We ran HSE06 on Ag3(SO4)F [P-43m] and found that its clamped-ion dielectric permittivity ε(∞) is 3.14, its refraction index is 1.77, its double refraction is 0.000, its sub-bandgap reflectance is 0.078 and its αe is 12.4 Å³ per formula unit.
When hexagonal BaAgSb [P6₃/mmc, #194] is calculated with r2SCAN and r2SCAN+rVV10, the clamped-ion dielectric permittivity ε(∞) is 12.5, the ionic permittivity is 7.16, the refraction index is 3.54, the double refraction is 0.819, the sub-bandgap reflectance is 0.313 and the αe is 17.7 Å³ per formula unit.
When Li6Si2O7 [P-421m] is calculated with r2SCAN, the clamped-ion dielectric permittivity ε(∞) is 2.56, the ionic permittivity is 5.07, the refraction index is 1.60, the double refraction is 0.007, the sub-bandgap reflectance is 0.053 and the αe is 11.7 Å³ per formula unit.
When orthorhombic Ba(BF₄)F [Amm2, #38] is calculated with HSE06, the clamped-ion dielectric permittivity ε(∞) is 2.08, the refraction index is 1.44, the double refraction is 0.023, the sub-bandgap reflectance is 0.033 and the αe is 6.09 Å³ per formula unit.
When rhombohedral La₂TeF₄ [R3̄m, #166] is calculated with HSE06, the clamped-ion dielectric permittivity ε(∞) is 4.42, the refraction index is 2.10, the double refraction is 0.134, the sub-bandgap reflectance is 0.126 and the αe is 16.1 Å³ per formula unit.
When monoclinic Sr₃Mn₂VO₉ [P2/c, #13] is calculated with r2SCAN+U and HSE06 (remark: has imaginary modes), the clamped-ion dielectric permittivity ε(∞) is 8.16, the refraction index is 2.86, the double refraction is 0.585, the sub-bandgap reflectance is 0.232, the αe is 28.8 Å³ per formula unit and the highest polar LO phonon frequency is 793 cm-1.
When WO3 [Pbcn] is calculated with r2SCAN (remark: has imaginary modes), the clamped-ion dielectric permittivity ε(∞) is 5.30, the ionic permittivity is 84.4, the refraction index is 2.30, the double refraction is 0.317, the sub-bandgap reflectance is 0.156 and the αe is 7.60 Å³ per formula unit. Experiment gives WO3 (P21/c) an electronic permittivity of 5 (300 K), a refractive index of 2.3 and a size of the birefringence of 0.42 (single crystal, 298 K, maximum birefringence, modified Chaulnes method).
When rhombohedral Ni₂FeSbO₆ [R3, #146] is calculated with r2SCAN+U and HSE06, the clamped-ion dielectric permittivity ε(∞) is 4.74, the ionic permittivity is 7.83, the refraction index is 2.18, the double refraction is 0.027, the sub-bandgap reflectance is 0.137 and the αe is 13.9 Å³ per formula unit.
When trigonal Zn₄B₂S₆O₂₅ [P3̄, #147] is calculated with HSE06, the clamped-ion dielectric permittivity ε(∞) is 2.64, the refraction index is 1.63, the double refraction is 0.008, the sub-bandgap reflectance is 0.057 and the αe is 35.2 Å³ per formula unit.
We ran r2SCAN and r2SCAN+rVV10 on K2SrCdSb2 [Pmc21] and found that its clamped-ion dielectric permittivity ε(∞) is 8.62, its ionic permittivity is 5.86, its refraction index is 2.94, its double refraction is 0.364, its sub-bandgap reflectance is 0.242 and its αe is 34.0 Å³ per formula unit.
When fluoride garnet Na₃Li₃In₂F₁₂ is calculated with r2SCAN, the clamped-ion dielectric permittivity ε(∞) is 1.98, the ionic permittivity is 3.85, the refraction index is 1.41, the double refraction is 0.000, the sub-bandgap reflectance is 0.029 and the αe is 14.7 Å³ per formula unit.
We ran r2SCAN on CaSnF6 [Fm-3m] (remark: has imaginary modes) and found that its clamped-ion dielectric permittivity ε(∞) is 1.84, its ionic permittivity is 2.61, its refraction index is 1.36, its double refraction is 0.000, its sub-bandgap reflectance is 0.023 and its αe is 7.79 Å³ per formula unit.
When BaBe2Si2O7 [Pmn21] is calculated with r2SCAN, the clamped-ion dielectric permittivity ε(∞) is 2.90, the ionic permittivity is 6.27, the refraction index is 1.70, the double refraction is 0.011, the sub-bandgap reflectance is 0.068 and the αe is 12.4 Å³ per formula unit. Experimentally, BaBe2Si2O7 (barylite) has a size of the birefringence of 0.013 (single crystal). Experimentally, BaBe2Si2O7 (barylite, orthorhombic) has a refractive index of 1.7 (at 589 nm, single value).
We ran HSE06 on monoclinic Mn₂Zr₃Se₈ [C2/m, #12] and found that its clamped-ion dielectric permittivity ε(∞) is 9.06, its refraction index is 3.01, its double refraction is 0.274, its sub-bandgap reflectance is 0.251 and its αe is 55.0 Å³ per formula unit.
We ran HSE06 on Y2Ti2O7 [C2/m] and found that its clamped-ion dielectric permittivity ε(∞) is 3.61, its refraction index is 1.90, its double refraction is 0.063, its sub-bandgap reflectance is 0.096 and its αe is 18.0 Å³ per formula unit. Experiment gives Y2Ti2O7 (Fd-3m) a refractive index of 2.34 (quoted bulk value).
We ran HSE06 on monoclinic Sr₂Cu₂US₅ [C2/m, #12] and found that its clamped-ion dielectric permittivity ε(∞) is 6.10, its refraction index is 2.47, its double refraction is 0.232, its sub-bandgap reflectance is 0.180 and its αe is 32.7 Å³ per formula unit.
We ran HSE06 on Y2P4O13 [C2221] and found that its clamped-ion dielectric permittivity ε(∞) is 2.55, its refraction index is 1.60, its double refraction is 0.048, its sub-bandgap reflectance is 0.053 and its αe is 21.3 Å³ per formula unit.
When CrSnVO6 [P42nm] is calculated with HSE06, the clamped-ion dielectric permittivity ε(∞) is 6.41, the refraction index is 2.53, the double refraction is 0.142, the sub-bandgap reflectance is 0.188 and the αe is 14.6 Å³ per formula unit.
We ran HSE06 on HfTiO4 [P1] and found that its clamped-ion dielectric permittivity ε(∞) is 4.90, its refraction index is 2.21, its double refraction is 0.123, its sub-bandgap reflectance is 0.142 and its αe is 9.06 Å³ per formula unit. In experiments on HfTiO4 (orthorhombic, Pbcn), the refractive index is 2.08 (film, at 550 nm, as deposited, XPS Hf:Ti 0.48:0.52).
When orthorhombic NH₄LiBeF₄ [Pna2₁, #33] is calculated with HSE06, the clamped-ion dielectric permittivity ε(∞) is 1.83, the refraction index is 1.35, the double refraction is 0.007, the sub-bandgap reflectance is 0.022 and the αe is 5.13 Å³ per formula unit.
When rock-salt MgS [Fm-3m] is calculated with HSE06, the clamped-ion dielectric permittivity ε(∞) is 4.95, the refraction index is 2.23, the double refraction is 0.000, the sub-bandgap reflectance is 0.144 and the αe is 4.78 Å³ per formula unit. In experiments on it, the electronic permittivity is 5.11 (rock-salt) and the refractive index is 2.271 (B1, at 589 nm).
We ran HSE06 on VMoF6 [R-3] and found that its clamped-ion dielectric permittivity ε(∞) is 2.70, its refraction index is 1.64, its double refraction is 0.029, its sub-bandgap reflectance is 0.059 and its αe is 9.12 Å³ per formula unit.
When orthorhombic Cu₂ZnGeSe₂S₂ [Fmm2, #42] is calculated with r2SCAN, the clamped-ion dielectric permittivity ε(∞) is 9.71, the ionic permittivity is 2.49, the refraction index is 3.12, the double refraction is 0.177, the sub-bandgap reflectance is 0.264 and the αe is 28.5 Å³ per formula unit.
When 3R-molybdenum sulfide selenide is calculated with r2SCAN and r2SCAN+rVV10, the clamped-ion dielectric permittivity ε(∞) is 12.6, the ionic permittivity is 0.24, the refraction index is 3.55, the double refraction is 1.407, the sub-bandgap reflectance is 0.314 and the αe is 11.0 Å³ per formula unit.
When monoclinic Mg₅MnSe₆ [C2/m, #12] is calculated with r2SCAN and PBEsol+U, the clamped-ion dielectric permittivity ε(∞) is 7.08, the ionic permittivity is 12.4, the refraction index is 2.66, the double refraction is 0.002, the sub-bandgap reflectance is 0.206 and the αe is 39.2 Å³ per formula unit.
We ran r2SCAN on hexagonal BaPdO₃ [P6₃mc, #186] and found that its clamped-ion dielectric permittivity ε(∞) is 5.30, its ionic permittivity is 9.70, its refraction index is 2.30, its double refraction is 0.677, its sub-bandgap reflectance is 0.155 and its αe is 10.6 Å³ per formula unit.
We ran r2SCAN and HSE06 on orthorhombic CaZr₂IrO₈ [Cmmm, #65] and found that its clamped-ion dielectric permittivity ε(∞) is 6.14, its ionic permittivity is 22.1, its refraction index is 2.48, its double refraction is 0.295, its sub-bandgap reflectance is 0.181 and its αe is 23.1 Å³ per formula unit.
When Cs3SiF7 [P4/mbm] is calculated with HSE06, the clamped-ion dielectric permittivity ε(∞) is 2.13, the refraction index is 1.46, the double refraction is 0.005, the sub-bandgap reflectance is 0.035 and the αe is 13.7 Å³ per formula unit.
We ran r2SCAN and r2SCAN+rVV10 on orthorhombic SrSn₄Te₅ [Immm, #71] (remark: has imaginary modes) and found that its clamped-ion dielectric permittivity ε(∞) is 28.5, its refraction index is 5.34, its double refraction is 1.087, its sub-bandgap reflectance is 0.468, its αe is 70.9 Å³ per formula unit and its highest polar LO phonon frequency is 169 cm-1.
When Ca2TaMoO6 [C2/m] is calculated with r2SCAN+U and HSE06, the clamped-ion dielectric permittivity ε(∞) is 4.82, the ionic permittivity is 19.3, the refraction index is 2.19, the double refraction is 0.041, the sub-bandgap reflectance is 0.140 and the αe is 16.6 Å³ per formula unit.
We ran r2SCAN on trigonal Ba₁₀(PO₄)₆S [P3̄, #147] and found that its clamped-ion dielectric permittivity ε(∞) is 2.98, its ionic permittivity is 8.67, its refraction index is 1.73, its double refraction is 0.009, its sub-bandgap reflectance is 0.071 and its αe is 66.4 Å³ per formula unit.
We ran r2SCAN+U and HSE06 on triclinic ScCrV₂O₆ [P1, #1] and found that its clamped-ion dielectric permittivity ε(∞) is 5.04, its ionic permittivity is 9.77, its refraction index is 2.25, its double refraction is 0.068, its sub-bandgap reflectance is 0.147 and its αe is 14.3 Å³ per formula unit.